Fe4Ir (space group I4/m, tetragonal) | PET-OMat-S (machine-learned potential) | polycrystalline shear modulus in the Voigt-Reuss-Hill approximation: 87.64 GPa | E_Hill: 218.1 GPa | elastic tensor component C11: 256.4 GPa | elastic tensor component C12: 70.29 GPa | elastic tensor component C13: 101.4 GPa | elastic tensor component C33: 221.5 GPa
CdZnSeTe (space group Cc, monoclinic) | Stillinger-Weber (force field) | volume: 28.0 Å^3/atom
isoferroplatinum (FePt3), at 7.5 GPa | DFT-r2SCAN (remark: not the ground state) | volume: 14.3 Å^3/atom; vs measured: FePt3 (Pm-3m) at ambient pressure: volume = 14.42 Å³/atom (diffraction)
Co3CuAl2 (space group Cm, monoclinic) | DFT-r2SCAN (remark: doubtful: it relaxed to a cell whose proportions differ from the given one's by over 8%) | mean density of states in a window of roughly ±0.2 eV centred on EF: 0.673 states/eV per atom | electron spin polarization in an energy window around EF: -53.14 % | maximum local spin moment: 1.879 Bohr magnetons
C6H10Cl4N4Sn (space group P-1, triclinic) | HSE06+D3 | theoretical minimum vertical band gap: 2.572 eV
tetragonal Mo2B (space group I4/mcm), -0.5% uniaxial strain along [001] | DFT-r2SCAN | lattice parameter along the a axis: 5.552 Å | cell length c: 4.733 Å | crystal density: 9.227 g cm⁻³ | mean nearest-neighbor separation: 2.374 Å | smallest first-neighbour distance of boron: 2.367 Å | longest B bond length in the first coordination shell: 2.377 Å; vs measured: unstrained Mo2B (C16, I4/mcm): a = 5.547, c = 4.739 Å; unstrained Mo2B (tetragonal, I4/mcm): density = 9.2 g/cm³ (298 K)
In2Ga2SSe3 (space group Pm, monoclinic), -1.2% biaxial strain in the (001) plane | PET-OMAD-S+D3(BJ) (machine-learned potential) | energy relative to the unstrained structure: 2.228 meV per atom | mean biaxial stress (tension positive): -1.250 GPa
Cd5SeTe4 (space group I-4m2) | DFT-HSE06 | lattice parameter along the a axis: 4.586 Å | cell length c: 32.33 Å | crystal density: 5.625 g cm⁻³ | mean nearest-neighbor separation: 2.793 Å
Ga2Al4P3As3 (space group P3m1, trigonal) | DFT-HSE06 | theoretical band gap Eg: 1.96 eV
LiPd2Sb (space group Fm-3m, cubic) | mBEEF | volume: 15.4 Å^3/atom
Cs2Rb2KCuSb2 (space group R-3m, rhombohedral), +2% biaxial strain in the (10-10) plane | MACE-MPA-0 (machine-learned potential) | volume: 42.6 Å^3/atom
NbVB6 (space group Cm, monoclinic), on the lattice of MnVB6 | DFT-PBEsol | mean density of states in a window of roughly ±0.2 eV centred on EF: 0.152 states/eV per atom
barium dititanate (BaTi2O5) (space group Pnma, orthorhombic), +0.8% uniaxial strain along [010] | DFT-r2SCAN | lattice parameter along the a axis: 10.24 Å | lattice constant b: 3.956 Å | cell length c: 10.90 Å | crystal density: 4.710 g cm⁻³ | mean nearest-neighbor separation: 1.942 Å | smallest first-neighbour distance of barium: 2.724 Å; vs measured: BaTi2O5 (Pnma): a = 10.238, b = 3.927, c = 10.928 Å (diffraction, on the paper's own axes); unstrained BaTi2O5 (monoclinic, C2): density = 5.2 g/cm³ (single crystal)
Cu2BiSbS2Cl4 (space group Amm2, orthorhombic) | DFT-r2SCAN (remark: doubtful: it includes the strain energy of another functional's geometry) | formation energy per atom: -0.69 eV atom⁻¹
Ga7AlTe2Se6 (space group P3m1, trigonal) | PET-MAD-S 1.6+D3(BJ) (machine-learned potential) | volume: 25.8 Å^3/atom
Sc3Hf2TaIr6 (space group Cmmm, orthorhombic) | AM05+SOC | mean density of states in a window of roughly ±0.4 eV centred on EF: 0.673 states/eV per atom